First-principles data

MoSnO2 (C2/m) by rVV10 -> lattice constant a 5.166 Å, lattice constant b 3.326 Å, lattice constant c 7.184 Å, density 6.772 g/cm³, mean distance to the nearest neighbour 2.207 Å, β of the conventional cell 101.5 °
WSi3C4 (Amm2) by r2SCAN meta-GGA -> lattice constant a 3.070 Å, lattice constant b 6.348 Å, lattice constant c 9.128 Å, density 5.902 g/cm³, mean distance to the nearest neighbour 1.902 Å
AgCu2Al (P-6m2) by r2SCAN meta-GGA -> lattice constant a 2.753 Å, lattice constant c 8.459 Å, density 7.833 g/cm³, mean distance to the nearest neighbour 2.595 Å
MgZr2Rh (P4mm) by r2SCAN meta-GGA -> lattice constant a 3.252 Å, lattice constant c 7.439 Å, density 6.535 g/cm³, mean distance to the nearest neighbour 2.851 Å, shortest distance from Rh to its first shell of neighbours 2.748 Å, longest distance from Rh to its first shell of neighbours 2.789 Å
NiZnAs (F-43m) by r2SCAN meta-GGA -> lattice constant a 5.615 Å, density 7.468 g/cm³, mean distance to the nearest neighbour 2.431 Å
LiLa2RuO6 (C2/m) by HSE06 hybrid DFT (remark: not the ground state) -> lattice constant a 9.630 Å, lattice constant b 5.483 Å, lattice constant c 5.593 Å, density 6.635 g/cm³, mean distance to the nearest neighbour 2.031 Å, β of the conventional cell 125.2 °
TaMnRu2 (P4/mmm) by GGA-PBEsol -> lattice constant a 4.247 Å, lattice constant c 3.164 Å, density 12.74 g/cm³, mean distance to the nearest neighbour 2.648 Å, mean distance from Mn to its 8 nearest neighbours 2.648 Å
Zr2SSeTe2 (P3m1), -2% biaxial strain in the (0001) plane by r2SCAN+rVV10 -> lattice constant a 3.785 Å, lattice constant c 13.02 Å, density 5.643 g/cm³, mean distance to the nearest neighbour 2.705 Å, shortest distance from Te to its first shell of neighbours 2.896 Å, longest distance from Te to its first shell of neighbours 2.908 Å
Rh2PtNiAl4 (R-3m) by r2SCAN meta-GGA -> lattice constant a 4.208 Å, lattice constant c 20.65 Å, density 8.925 g/cm³, mean distance to the nearest neighbour 2.526 Å, shortest distance from Al to its first shell of neighbours 2.494 Å, longest distance from Al to its first shell of neighbours 3.082 Å
Cs2K2Cd4AsP3 (Cm), at a pressure of 1 GPa by HSE06 hybrid DFT -> lattice constant a 22.58 Å, lattice constant b 4.429 Å, lattice constant c 7.670 Å, density 4.426 g/cm³, mean distance to the nearest neighbour 2.917 Å, shortest distance from Cd to its first shell of neighbours 2.508 Å
Ge2Si (P3m1), under biaxial strain of -2.25% in the (0001) plane by r2SCAN meta-GGA -> lattice constant a 3.861 Å, lattice constant c 9.750 Å, density 4.572 g/cm³, mean distance to the nearest neighbour 2.381 Å, shortest distance from Si to its first shell of neighbours 2.373 Å, longest distance from Si to its first shell of neighbours 2.398 Å
Sc4BiSb3Se4 (I4mm) by r2SCAN meta-GGA -> lattice constant a 5.462 Å, lattice constant c 19.88 Å, density 5.993 g/cm³, mean distance to the nearest neighbour 2.805 Å
Hf2ZrCN2 (P3m1), +3% uniaxial deformation along [11-20] by r2SCAN meta-GGA -> lattice constant a 3.259 Å, lattice constant c 7.889 Å, density 10.98 g/cm³, mean distance to the nearest neighbour 2.250 Å, shortest distance from Zr to its first shell of neighbours 2.301 Å, longest distance from Zr to its first shell of neighbours 2.399 Å
TiPtS3Se (P3m1) by r2SCAN+D3(BJ) -> lattice constant a 3.523 Å, lattice constant c 11.10 Å, density 5.822 g/cm³, mean distance to the nearest neighbour 2.430 Å, shortest distance from Pt to its first shell of neighbours 2.391 Å, longest distance from Pt to its first shell of neighbours 2.467 Å
alpha-Zn2V2O7 (C2/c) by r2SCAN meta-GGA -> lattice constant a 7.470 Å, lattice constant b 8.263 Å, lattice constant c 10.10 Å, density 3.950 g/cm³, mean distance to the nearest neighbour 1.741 Å, β of the conventional cell 111.6 ° [experiment: a = 7.428, b = 8.329, c = 10.089 Å (alpha, monoclinic, 300 K, powder XRD, on the paper's own axes)]
GaB2P2Sb (P3m1), at a pressure of 20 GPa by r2SCAN meta-GGA -> lattice constant a 3.425 Å, lattice constant c 8.560 Å, density 5.252 g/cm³, mean distance to the nearest neighbour 2.025 Å, shortest distance from Ga to its first shell of neighbours 2.184 Å, longest distance from Ga to its first shell of neighbours 2.233 Å